compound  space group  case  experimental value  functional  remark  result
Ti4S4Te3Se  -  sheet  -  DFT-LDA  doubtful: the cell and its end members may not have kept one structure  energy of mixing from TiSSe and TiSTe as such sheets -4.004 meV/atom
orthorhombic tridymite (SiO$_{2}$)  C222$_{1}$, orthorhombic  (110) slab, film thickness 4.4 Å  SiO2 (phase not stated): mean surface energy 0.287 J/m² (surface free energy in vacuo)  SevenNet-l3i5 (machine-learned potential)  -  surface energy 0.5 J/m2
TaNbSn$_{4}$Se$_{12}$  -  two-dimensional crystal  -  PET-MAD-S 1.6 (machine-learned potential)  -  formation energy -0.5 eV/atom
delta-WN  P$\bar{6}$m2, hexagonal  carbon dopant on a nitrogen site, substitution level 1/18  -  r2SCAN meta-GGA  doubtful: it includes the strain energy of another functional's geometry  substitution energy -0.6 eV
Ag3Cd  P63/mmc  neutral Ag vacancy, 24-atom cell, Ag-rich  -  PET-OMAD-S (machine-learned potential)  -  formation energy 0.8 eV
orthorhombic InGaSb$_{2}$  Pmn2$_{1}$, orthorhombic  -  -  r²SCAN+D4  doubtful: it includes the strain energy of another functional's geometry  formation energy -0.2 eV/atom
monoclinic Al$_{2}$InGa$_{3}$P$_{6}$  Cm, monoclinic  -  -  DFT (PBEsol)  doubtful  mean electron effective mass 0.23 m_e
trigonal WMoN$_{2}$  P3m1, trigonal  neutral tungsten vacancy (site 1 of 2), 32-atom host supercell  -  DFT (PBEsol)  -  density of states within about 0.4 eV of the Fermi level 0.398 states/eV per atom
monoclinic TaNO (001) surface  C2/m, monoclinic  film thickness 12.8 Å  -  DFT (PBE)  -  electron affinity 4.4 eV
trigonal VSiC$_{2}$  P3m1, trigonal  bismuth dopant on a vanadium site (site 2 of 2), Bi doping level: 25%  -  DFT (PBE)  -  density of states within about 0.4 eV of the Fermi level 0.291 states/eV per atom
Mo3Ru3Co  R3m  -  -  PET-OMat-S (machine-learned potential)  -  elastic constant C44 86.26 GPa; Poisson's ratio (Hill average) 0.334; longitudinal speed of sound in a polycrystal 5.841 km/s; transverse speed of sound in a polycrystal 2.917 km/s; elastic Debye temperature 401.9 K
HfSnGe2O8  Cm  -  -  MACE-MPA-0 (machine-learned potential)  -  volume 13 Å³/atom
α-MoTe$_{2}$  -  indium dopant on a molybdenum site, In doping level: 25%  -  DFT (PBE)  -  calculated gap between filled and empty levels 0.000 eV
orthorhombic Ta$_{2}$O$_{5}$  Cmmm, orthorhombic  neutral oxygen vacancy (site 1 of 3), -1% biaxial (001) strain, 28-atom supercell, Ta-rich conditions  -  DFT-LDA  doubtful: it includes the strain energy of another functional's geometry  formation energy 2.0 eV
hexagonal CdS (10$\bar{1}$0) surface  -  film thickness 3.6 Å  CdS (P63mc): ionisation energy 7.26 eV (photoemission)  HSE06@PBE  -  ionization energy 6.4 eV
orthorhombic Ta$_{4}$C$_{3}$N  Fmm2, orthorhombic  -  -  DFT (PBEsol)  -  volume 11 Å³/atom